DFT results

Compound & Space group & System & expt. & Theory & Remark & Result \\
\hline
HfZrS$_3$O & Amm2 & - & - & DFT (LDA) & - & density of states within about 0.2 eV of the Fermi level 0.048 states/eV per atom \\
La$_2$YAl$_3$O$_9$ & Cmmm & - & - & DFT-PBE & - & mean electron mass 0.54 m_e \\
dhcp aluminum & P6$_3$/mmc & - & - & revPBE & - & density of states within about 0.2 eV of the Fermi level 0.409 states/eV per atom; mean Fermi velocity 12.99 10⁵ m/s \\
Mg$_4$HfSnO$_8$ & P2/m & - & - & LDA+U & - & mean electron mass 0.39 m_e \\
GeSc$_2$SeTe$_3$ & - & two-dimensional crystal & - & DFT-PBE & doubtful & work function 4.73 eV \\
Rh & Fm-3m & - & volume = 13.75 Å³/atom (diffraction) & CHGNet 0.3.0 (machine-learned potential) & - & volume 14.2 Å³/atom \\
Sr2AlBiO6 & P4/mmm & - & - & DFT-PBE & doubtful & density of states within about 0.2 eV of the Fermi level 0.076 states/eV per atom \\
MoReTe$_4$ & P$\bar{6}$m2 & - & - & r2SCAN+rVV10 & - & density of states at the Fermi level 0.363 states/eV per atom; spin polarisation near the Fermi level 80.91 %; largest spin moment on one atom 1.017 μB \\
VNbC2 & R-3m & - & - & RPBE & - & calculated band gap 0.00 eV \\
antimony selenide (Sb$_2$Se$_3$) & - & two-dimensional crystal & - & HSE06@PBE & - & electron affinity 4.26 eV \\
MgZnSe$_2$ & P3m1 & - & - & DFT-PBEsol & - & energy of formation -0.92 eV/atom \\
delafossite CuAlO2 & R-3m & - & - & DFT-PBEsol & - & calculated band gap 1.93 eV \\
Ge3Si3N8 & Pm & +2% uniaxial strain along [001], other dimensions held & - & MACE-MPA-0 (machine-learned potential) & - & energy relative to the unstrained cell 4.686 meV/atom; uniaxial stress, positive in tension 6.373 GPa \\
ZrSnSe$_3$Te & - & two-dimensional crystal & - & DFT-PBE & - & calculated band gap 0.00 eV \\
CsBiO$_3$ & Pm$\bar{3}$m & - & - & DFT-PBEsol & - & lattice constant a 4.341 Å; density 7.913 g/cm³; mean distance to the nearest neighbour 2.350 Å; shortest distance from Bi to its first shell of neighbours 2.171 Å; longest distance from Bi to its first shell of neighbours 2.171 Å \\
Ga$_5$AlAs$_6$ & C222 & under biaxial strain of +2% in the (001) plane & - & DFT-PBE & - & longest distance from Al to its first shell of neighbours 2.502 Å; strain normal to the (001) plane -1.795 % \\